Calculated properties

Calculations on Rb$_2$PdO$_2$ (Immm) with r2SCAN meta-GGA yield a mean electron effective mass of 2.08 m_e.

Calculations on SbBPAs (R3m) with PET-OMAD-S (machine-learned potential) yield a formation energy of 0.0 eV/atom.

With AK13, we obtain for C$_3$H$_6$MoN$_2$O$_6$ (P2$_1$/m) (at 3 GPa) a calculated smallest direct gap of 2.838 eV.

With r2SCAN meta-GGA, we obtain for Ti2InGe (P4/mmm) a volume of 17 Å³/atom.

With DFT-LDA, we obtain for BaGaO$_3$ (Pm-3m) a formation energy of -2.4 eV/atom.

Calculations on TiPdNiGa (F-43m) with r2SCAN meta-GGA yield a volume of 14 Å³/atom.

Calculations on ordered Si$_{0.5}$Sn$_{0.5}$ (Cm) with r2SCAN meta-GGA yield a volume of 29 Å³/atom.

Calculations on S (P2$_1$/c) (-3.6% uniaxial strain along [001]) with rev-vdW-DF2 yield a volume of 24 Å³/atom. Measurements on unstrained S (Fddd) find a volume of 25.32 Å³/atom (diffraction).